{"formula": "Fe2P-type GePd2", "case": "point defect Bi_Ge (site 1 of 2), Bi doping level: 5.56%", "xc": "r2SCAN", "a-axis lattice constant [Å]": 6.749, "lattice parameter c [Å]": 3.486, "mean distance between the dopant and its 9 nearest neighbours [Å]": 2.705, "change in average atomic volume [%]": 1.627}
{"formula": "TeO3", "sg": "C2/m", "case": "sheet, 1 layer", "xc": "G0W0+BSE", "binding energy of the first direct exciton [eV]": 2.220, "optical gap (lowest bright exciton) [eV]": 4.583}
{"formula": "O4Sn3Zn", "sg": "Amm2, orthorhombic", "case": "point defect Sb_Zn (site 1 of 2), 1 in every 4 substituted", "xc": "r2SCAN+D3(BJ)", "a-axis lattice constant [Å]": 3.722, "b [Å]": 7.592, "lattice parameter c [Å]": 18.68, "mean distance between the dopant and its 4 nearest neighbours [Å]": 2.086, "change in average atomic volume [%]": -3.570}
{"formula": "Cd2EuSb2", "sg": "P-3m1, trigonal", "xc": "r2SCAN", "net magnetization [μB per atom]": 1.40, "measured": "saturation moment per atom 1.39 μB (trigonal layered, CaAl2Si2 type, single crystal, 1.8 K, SQUID magnetization)"}